TiPd2 (I4/mmm), +3% uniaxial strain parallel to [100] | PET-OMAD-S (machine-learned potential) (remark: without LO-TO splitting) | highest Γ-point phonon frequency 210 cm^-1
TiRhGe (P-62m) | PET-MAD-S 1.6 (machine-learned potential) | volume 15.1 Å³ per atom
HfPd (P4/nmm) | DFT (LDA) | theoretical energy band gap 0.00 eV
Ni5Au (P4/mmm) | DFT (PBEsol) | volume 11.6 Å³ per atom
NaLi3H4 (Pm-3m) | GW (G₀W₀@PBE) | theoretical energy band gap 5.44 eV
Sr2Ca2Ru4SiGe3 (I4mm), +2.4% biaxial strain in (001), no Poisson relaxation | MACE-MPA-0 (machine-learned potential) | total energy per atom referenced to zero strain 13.68 meV per atom | mean in-plane stress (negative in compression) 3.978 GPa
Mg6Au2Pd (P-3m1) | r2SCAN+SOC | E_form -0.47 eV/atom
ZnTiIrGa (F-43m) | hybrid DFT (HSE06) | theoretical lowest direct band-gap energy E_dir 1.171 eV
Al4N3P (Cm) | PET-OMAD-S (machine-learned potential) | Debye temperature Θ_D from the average sound velocity 690.2 K
SrPbCu2Sb2 (P-3m1) | WC | D(E) averaged from about 0.2 eV below to about 0.2 eV above E_F 0.201 states/eV per atom
Pb2Ge2S3Se (R-3m) | DFT (LDA) | volume 22.1 Å³ per atom
Pt2Al3 (P-3m1) | r2SCAN-L | E_form -0.98 eV/atom [lab value: formation enthalpy -475 kJ/mol (quoted from the de Boer and Pretorius compilations)]
half-Heusler ScNiBi (F-43m) | DFT (PBEsol) (remark: without LO-TO splitting) | highest Γ-point phonon frequency 224 cm^-1
ZnPbP2 (I-42d) | DFT (PBEsol) | C44 45.12 GPa | Γ-point frequency of the computational cell's topmost phonon branch 334.4 cm^-1 | Voigt-Reuss-Hill Poisson ratio ν_VRH 0.276 | longitudinal wave speed c_L in a polycrystal 4.307 km/s | polycrystalline transverse sound velocity 2.396 km/s | Debye temperature Θ_D from the average sound velocity 277.4 K
LaIBr2 (Cmc21), +1% uniaxial strain parallel to [100] | HISS | theoretical energy band gap 4.01 eV
MgZn3Se4 (Pm) | MACE-MPA-0 (machine-learned potential) | E_form -0.85 eV/atom
NiMgGa (Amm2) | DFT (PBEsol) | volume 16.1 Å³ per atom
InAlN2 (P3m1), uniaxial ε_[0001] = +1.5%, ε_⊥ = 0 | vdW-DF-cx | m_e* 0.15 m₀
TaNbAsP (Pmm2), -3% biaxial strain in the (001) plane, other dimensions held | hybrid DFT (HSE06) | theoretical energy band gap 0.00 eV
AgHg2GaSe2S2 (Cm) | HISS | theoretical lowest direct band-gap energy E_dir 1.072 eV | reciprocal of the direction-averaged inverse hole effective mass 0.365 m₀
MgCdZn2Se2S2 (C2) | BLYP | volume 24.9 Å³ per atom
BaSrCaFeO5 (Imm2), at 2 GPa | optB86b-vdW | D(E) averaged from about 0.2 eV below to about 0.2 eV above E_F 0.406 states/eV per atom | spin polarization ratio near the Fermi energy -88.39 % | maximum site-projected spin moment 2.199 μB
In2GaPSb2 (I-4m2) | DFT (PBEsol) | bulk modulus B 52 GPa
Cs2GeF2Cl4 (I4/mmm), biaxial ε_∥ = +1%, (001) plane | DFT (r2SCAN) | total energy per atom referenced to zero strain 0.261 meV per atom | mean in-plane stress (negative in compression) 0.143 GPa